C18H20N4O6 (P-1): calculated and measured properties

Volume
- calculated, r2SCAN+rVV10: 8.76 Å³/atom
- measured: 9.21 Å³/atom (100 K, diffraction)